When LaRuIrAsSi in P4mm ((1+1) SL) is calculated with DFT (r2SCAN), the enthalpy of formation is -0.96 eV per atom.
We ran DFT (PBEsol) on RbKNb2O6 in Amm2 (1 + 1 superlattice) and found that its average electronic part of the relative permittivity is 5.506 and its n$_∞$ (orientational average) is 2.347.
When MgTiO3 in Cmcm is calculated with SCAN, the calculated E$_g$ is 2.44 eV. As measured, MgTiO3 (R-3) has a band gap of 3.7 eV (298 K).
We ran hybrid DFT (HSE06) on NiPdAl in P4/nbm ((2+2) SL) and found that its calculated E$_g$ is 0.00 eV.
When W2IrPt in Pmm2 (1 + 1 superlattice) is calculated with DFT (PBEsol), the volume per atom is 14.9 Å³ per atom.
When AgInTe2 in Pmn21 is calculated with PET-OMat-S (machine-learned potential), the elastic Debye temperature θ$_D$ is 141.8 K. Experiment gives AgInTe2 (I-42d) a Debye temperature of 156 K (calorimetric, low-temperature heat capacity).
We ran MS0 on a 2D sheet of Mg$_2$Ga$_2$S$_5$ (2L, θ = 180°, S atop S) and found that its calculated E$_g$^dir is 2.018 eV.
We ran SevenNet-l3i5 (machine-learned potential) on ordered Hf$_{0.5}$Ti$_{0.5}$Fe$_4$Zn in P$\bar{4}$m2 ((1+1) SL) and found that its volume per atom is 12.6 Å³ per atom.
We ran MS1 on Ta$_3$W$_3$Au$_2$ in R32 ((1+1) SL) (remark: doubtful: it includes the strain energy of another functional's geometry) and found that its enthalpy of formation is 0.07 eV per atom.
When ordered Na$_{0.5}$Li$_{0.5}$ScS$_2$ in P3m1 ((1+1) SL) is calculated with DFT (r2SCAN), the orientationally averaged effective hole mass (harmonic average) is 0.519 mₑ and the median energy of optical transitions is 5.512 eV.
When YZn2Al2 in P4/nmm is calculated with DFT (r2SCAN), the enthalpy of formation is -0.44 eV per atom.
When Pt3PdCoNiSi3Ge3 in P1 (2 + 2 superlattice) is calculated with DFT (r2SCAN), the volume per atom is 14.2 Å³ per atom.
We ran hybrid DFT (HSE06) on ordered Mg$_{0.5}$Cd$_{0.5}$At$_2$ in P222$_1$ ((2+2) SL) and found that its ρ is 5.565 g/cc, its average nearest-neighbor distance ⟨d$_{NN}$⟩ is 2.863 Å, its unit-cell parameter a is 6.881 Å, its lattice parameter b is 12.29 Å, its lattice parameter c is 6.891 Å and its mean Mg–neighbor distance (4 nearest neighbors) is 2.844 Å.
When Ni2AgPb in I4/mmm is calculated with DFT (PBEsol), the DOS within ~0.4 eV of E$_F$ is 0.639 states/eV per atom.
We ran MACE-MPA-0 (machine-learned potential) on ordered Hg$_{0.5}$Cd$_{0.5}$S$_{0.5}$Te$_{0.25}$Se$_{0.25}$ in R3m ((2+2) SL) and found that its volume per atom is 30.2 Å³ per atom.
We ran SG4 on ScInTeSe in Pc ((2+2) SL) and found that its enthalpy of formation is -0.97 eV per atom.
We ran hybrid DFT (HSE06) on Pt2Mo-type MoNi2 in Immm and found that its bulk elastic modulus is 260 GPa.
We ran hybrid DFT (HSE06) on LaCoGe2Si in I4mm and found that its DOS within ~0.4 eV of E$_F$ is 0.278 states/eV per atom.
We ran hybrid DFT (HSE06) on Rb$_2$LaReN$_4$ in I$\bar{4}$ and found that its enthalpy of formation is -0.57 eV per atom.
When ordered CuAl$_{0.5}$Ga$_{0.5}$O$_2$ in P2/c ((2+2) SL) is calculated with DFT (PBEsol), the bulk elastic modulus is 174 GPa.
We ran PET-OMat-S (machine-learned potential) on CoNiCuSn in Amm2 ((1+1) SL) and found that its volume per atom is 13.2 Å³ per atom.
When MoNi$_3$ in P4/mmm is calculated with OFR2, the calculated E$_g$ is 0.00 eV.
We ran revTPSS on Hf4C3S in Cmmm and found that its DOS within ~0.4 eV of E$_F$ is 0.250 states/eV per atom.
When ordered Mg$_{0.5}$Zn$_{0.5}$SnSb$_2$ in I$\bar{4}$ ((1+1) SL) is calculated with SevenNet-0 (machine-learned potential), the enthalpy of formation is -0.10 eV per atom.
When RuNiPt4 in Amm2 is calculated with HISS, the magnetic moment is 0.91 Bohr magnetons per atom.
When ordered Sn$_3$Te$_{0.5}$Se$_{0.5}$ in Pmm2 ((2+2) SL) is calculated with DFT (PBEsol) (remark: doubtful: differences from other cells or methods may come from unequal k-meshes, smearings or other settings), the DOS within ~0.4 eV of E$_F$ is 0.414 states/eV per atom.
When SnGeSi2C2 in I-4m2 (1 + 1 superlattice) is calculated with hybrid DFT (HSE06) (remark: doubtful: it includes the strain energy of another functional's geometry), the enthalpy of formation is 0.49 eV per atom.
We ran WC on A15 Mo$_3$Ge in Pm$\bar{3}$n and found that its DOS within ~0.4 eV of E$_F$ is 0.502 states/eV per atom.
When ordered YSn$_{0.5}$Ge$_{0.5}$ in Amm2 ((1+1) SL) is calculated with DFT-LDA, the calculated E$_g$ is 0.00 eV.
We ran PET-OMat-S (machine-learned potential) on Fe$_3$CoPdPt in P2/m ((2+2) SL) and found that its volume per atom is 13.1 Å³ per atom.
When a sheet of Sc2Se3 (two layers, parallel, Se over Sc) is calculated with r2SCAN+D3(BJ), the bilayer E$_{bind}$ per unit area is 0.289 J m⁻².
When Cs2AuCuTe2 in C2/m is calculated with hybrid DFT (HSE06) (remark: doubtful), the orientationally averaged effective hole mass (harmonic average) is 0.670 mₑ.